First-principles data

Task: estimate the rev-vdW-DF2 result for hexagonal TaWS$_{4}$ (P$\bar{6}$m2, hexagonal) (+2% (0001) biaxial strain).
Answer: cell volume per atom 19 Å³/atom

Task: estimate the PET-OMat-S (machine-learned potential) result for hexagonal Y$_{2}$Li$_{2}$MgSn (P$\bar{6}$m2, hexagonal).
Answer: cell volume per atom 24 Å³/atom

Task: estimate the DFT (r2SCAN) result for cubic ZrSi (F$\bar{4}$3m, cubic) (at 12 GPa).
Answer: cell volume per atom 24 Å³/atom
In experiments on ZrSi (Cmcm) at ambient pressure, the volume is 17.49 Å³/atom (diffraction).

Task: estimate the DFT (PBEsol) result for orthorhombic BaFe$_{2}$P$_{2}$I$_{2}$ (Immm, orthorhombic) (alternating spin-up and spin-down (100) planes).
Answer: cell volume per atom 27 Å³/atom

Q: What does DFT (r2SCAN) give for rhombohedral CdZnSe$_{2}$ (R3m, rhombohedral)?
A: The cell volume per atom is 26 Å³/atom.

Task: estimate the DFT (PBE) result for monoclinic Ti$_{4}$NbN$_{5}$ (C2/m, monoclinic) (+2.25% (100) biaxial strain).
Answer: cell volume per atom 10 Å³/atom

Task: estimate the PET-OMat-S (machine-learned potential) result for ZrTi3O8 (Pm) (+1% uniaxial strain along [100]).
Answer: cell volume per atom 18 Å³/atom

Task: estimate the DFT (PBEsol) result for tetragonal RuCo$_{2}$NiSi$_{8}$ (P4/mmm, tetragonal) (at 4 GPa).
Answer: cell volume per atom 13 Å³/atom

Task: estimate the DFT (PBEsol) result for trigonal Cd$_{2}$Zn$_{2}$S$_{3}$Se (P3m1, trigonal) (+1% (0001) biaxial strain).
Answer: cell volume per atom 23 Å³/atom

Q: What does PBE+D3(BJ) give for As (Pm-3m)?
A: The cell volume per atom is 20 Å³/atom.
In the lab, As (R-3m) shows a volume of 21.30 Å³/atom (4 K, diffraction).

Task: estimate the PET-OMAD-S (machine-learned potential) result for Ge3Si8C (Cm) (-4.5% uniaxial strain along [100]).
Answer: cell volume per atom 19 Å³/atom

Q: What does SevenNet-0+D3(BJ) (machine-learned potential) give for rhombohedral CuI (R3m, rhombohedral)?
A: The cell volume per atom is 26 Å³/atom.
Measurements on CuI (F-43m) find a volume of 29.08 Å³/atom (diffraction).